{"compound": "ScBi2AlO6", "space_group": "P-6m2", "method": "DFT (LDA)", "volume per atom [Å³/atom]": 13}
{"compound": "quartz-type GeO2", "system": "+2.4% isotropic strain within the (0001) plane", "method": "DFT (LDA)", "volume per atom [Å³/atom]": 13, "experimental value": "unstrained GeO2 (P3221): volume = 13.53 Å³/atom (diffraction)"}
{"compound": "IrPt", "space_group": "C2/m", "system": "at 6 GPa", "method": "CHGNet 0.3.0 (machine-learned potential)", "volume per atom [Å³/atom]": 15}
{"compound": "monoclinic ordered W0.5Mo0.5N", "space_group": "Cc", "method": "SevenNet-0 (machine-learned potential)", "volume per atom [Å³/atom]": 10}
{"compound": "MgZn5O6", "space_group": "Cm", "system": "+1.6% biaxial strain in the (001) plane", "method": "DFT (LDA)", "volume per atom [Å³/atom]": 12}
{"compound": "tetragonal Fe10Pr4TmAs10", "space_group": "I4/m", "method": "DFT-PBE", "volume per atom [Å³/atom]": 17}
{"compound": "hexagonal BiInCu3Au", "space_group": "P-6m2", "method": "DFT-PBE", "volume per atom [Å³/atom]": 19}
{"compound": "cubic SnRbCsI6", "space_group": "F-43m", "method": "MACE-MPA-0 (machine-learned potential)", "volume per atom [Å³/atom]": 47}
{"compound": "hexagonal PbHgAu2", "space_group": "P-6m2", "system": "pressure: 0.5 GPa", "method": "PET-OMat-S (machine-learned potential)", "volume per atom [Å³/atom]": 25}
{"compound": "Zr2Ti3N5", "space_group": "C2/m", "system": "+0.75% biaxial strain in the (001) plane", "method": "PET-OMAD-S (machine-learned potential)", "volume per atom [Å³/atom]": 10}
{"compound": "W2SSe3", "space_group": "P-6m2", "method": "PBE+D3(BJ)", "volume per atom [Å³/atom]": 19}
{"compound": "SnSi7C4Ge4", "space_group": "P3m1", "method": "GFN1-xTB (tight binding)", "volume per atom [Å³/atom]": 17}
{"compound": "orthorhombic NiCoGeSi", "space_group": "Pmm2", "system": "uniaxial [100] strain of -2.25%", "method": "DFT-PBEsol", "volume per atom [Å³/atom]": 12}
{"compound": "wurtzite GaN", "space_group": "P63mc", "system": "uniaxial [1-100] strain of +2%", "method": "DFT-PBE", "volume per atom [Å³/atom]": 12, "experimental value": "unstrained GaN (P63mc): volume = 11.52 Å³/atom (diffraction)"}
{"compound": "rhombohedral ordered Sn0.3Si0.7", "space_group": "R3m", "system": "-3% isotropic strain within the (0001) plane", "method": "DFT-PBEsol", "volume per atom [Å³/atom]": 23}
{"compound": "trigonal Si3CGe2", "space_group": "P3m1", "system": "+2.25% isotropic strain within the (0001) plane", "method": "PET-OMat-S (machine-learned potential)", "volume per atom [Å³/atom]": 18}